compound & symmetry & case & theory & remark & result & experiment \\
\hline
PbSiBi2 & R3m & P = 2 GPa & PBE+SOC & doubtful & density of states N(E) averaged over approximately EF ± 0.2 eV 0.626 states/eV per atom; average Fermi velocity 7.846 10⁵ m/s & - \\
SrSbSe3 & R-3 & - & PBE+D3(BJ) & - & harmonic average of the effective mass of holes over crystal directions 1.215 m_e & - \\
Au6PtGd3B2 & R-3m & - & PBE+U & - & a-axis length 5.815 Å; lattice parameter c 22.86 Å & - \\
auric sulfide & Fdd2 & - & SevenNet-0 (machine-learned potential) & - & V/N 22.4 Å³/atom & - \\
monoclinic hafnia & P21/c & biaxially strained by +1.2% in the (001) plane & DFT (PBE) & doubtful & harmonic average of the effective mass of holes over crystal directions 2.394 m_e & - \\
tellurium-I & - & - & r2SCAN meta-GGA & - & wavenumber of the lowest-lying optical phonon at the Brillouin zone centre (negative if imaginary) 82.25 cm^-1 & - \\
Li2TlPb & Fm-3m & on the lattice of Li2CdPb & PET-OMat-S (machine-learned potential) & - & Voigt–Reuss–Hill shear modulus 19.91 GPa; Hill Young's modulus EH 51.10 GPa; elastic stiffness c11 64.87 GPa; elastic stiffness c12 26.55 GPa; elastic stiffness c44 20.42 GPa; Poisson's ratio from the Hill-averaged bulk and shear moduli 0.283 & - \\
ordered Ge1.5Si1.5C & R3m & - & DFT (PBE) & - & calculated band gap Eg 0.00 eV & - \\
LN & C2/m & uniaxial strain ∥ [010]: +1%, transverse dimensions constant & r2SCAN+rVV10 & doubtful & electron band mass 1.37 m_e & - \\
SnInAg6 & P4/mmm & - & DFT (PBE) & - & a-axis length 4.290 Å; lattice parameter c 8.357 Å; volumetric mass density 9.508 g/cm3; avg. NN distance rNN 2.990 Å; d_min(In–first shell) 2.985 Å; largest In–ligand distance in the first coordination shell 3.034 Å & - \\
SrCaRu2O6 & P4/mmm & - & MACE-MPA-0 (machine-learned potential) & without LO-TO splitting & highest phonon wavenumber at q = 0 (without LO–TO splitting) 679 cm^-1 & - \\
GaBP2 & P3m1 & - & SCAN & - & electron band mass 0.32 m_e & - \\
MgPbS2 & R3m & P = 3 GPa & rev-vdW-DF2 & - & V/N 26.3 Å³/atom & - \\
Li6SiWTe8 & P-42m & biaxially strained by -1.6% in the (001) plane & DFT (PBE) & - & a-axis length 6.564 Å; lattice parameter c 13.18 Å; volumetric mass density 3.725 g/cm3; avg. NN distance rNN 2.627 Å; d_min(Te–first shell) 2.555 Å; largest Te–ligand distance in the first coordination shell 2.855 Å & - \\
Ta2TiSi6 & C222 & [010] axis strained uniaxially by -3% & DFT (PBEsol) & - & density of states N(E) averaged over approximately EF ± 0.2 eV 0.229 states/eV per atom; strain energy 15.67 meV per atom; longitudinal stress in uniaxial tension (+) or compression (−) -12.11 GPa & - \\
PbZnS2 & R-3m & - & PET-OMat-S (machine-learned potential) & without LO-TO splitting & highest phonon wavenumber at q = 0 (without LO–TO splitting) 255 cm^-1 & - \\
Al3NiPt & P3m1 & P = 12 GPa & r2SCAN meta-GGA & - & a-axis length 4.014 Å; lattice parameter c 4.948 Å; volumetric mass density 8.051 g/cm3; avg. NN distance rNN 2.412 Å; d_min(Pt–first shell) 2.444 Å; largest Pt–ligand distance in the first coordination shell 2.782 Å & - \\
SnTiBa2O6 & P4/mmm & biaxially strained by -1.5% in the (001) plane & DFT (PBEsol) & - & strain energy 6.929 meV per atom; mean in-plane stress σ∥ (positive = tensile) -5.460 GPa & - \\
AgBS2 & R3m & - & DFT (PBE) & - & E_form 0.04 eV atom⁻¹ & - \\
HfVO4 & P-4m2 & - & PET-OMat-S (machine-learned potential) & without LO-TO splitting & highest phonon wavenumber at q = 0 (without LO–TO splitting) 670 cm^-1 & - \\
ordered Ba0.5Sr0.5ZrO3 & Amm2 & [010] axis strained uniaxially by -1.5% & PBE0@PBE & - & calculated band gap Eg 5.77 eV & - \\
titanium aluminide & P4/nmm & uniaxial strain ∥ [110]: +3%, transverse dimensions constant & RPBE & doubtful & strain energy 6.602 meV per atom & - \\
KBBF (Be2KBO3F2) & - & biaxially strained by -1.5% in the (0001) plane & DFT (PBE) & doubtful & harmonic average of the effective mass of holes over crystal directions 2.163 m_e & - \\
Ag6SiMoO8 & R3 & - & HSE06 hybrid DFT & - & calculated minimum vertical band gap 2.233 eV & - \\
θ-Al2O3 & C2/m & +1.6% uniaxial strain along [010], other dimensions held & BLYP+D3(BJ) & - & harmonic average of the effective mass of holes over crystal directions 3.944 m_e & - \\
VTi2C3 & Immm & biaxially strained by +1% in the (100) plane & DFT (PBEsol) & - & largest Ti–ligand distance in the first coordination shell 2.144 Å; εzz (z normal to the (100) plane) -0.514 % & - \\
Ca3ZrTi2O9 & P4/mmm & - & DFT (PBEsol) & - & volumetric mass density 4.081 g/cm3; avg. NN distance rNN 2.092 Å; a-axis length 3.952 Å; lattice parameter c 11.76 Å; mean distance between the calcium site and the 12 closest atoms 2.788 Å & - \\
rubidium fluoride & Fm-3m & [110] axis strained uniaxially by -1% & PET-MAD-S 1.6 (machine-learned potential) & - & V/N 22.2 Å³/atom & unstrained RbF (Fm-3m): volume = 22.43 Å³/atom (diffraction) \\
potassium iodide & - & two-dimensional crystal, same cell size and shape as TlI & HSEsol & - & E_vac − E_VBM 6.57 eV & - \\
GeO & P4/nmm & at 0.5 GPa & HSEsol & - & calculated band gap Eg 1.36 eV & - \\
vanadium mononitride & Fm-3m & - & DFT (PBEsol) & - & V/N 8.4 Å³/atom & volume = 8.79 Å³/atom (diffraction) \\
CaTe3 & P4/mmm & - & DFT (PBEsol) & doubtful & density of states N(E) averaged over approximately EF ± 0.2 eV 0.282 states/eV per atom & - \\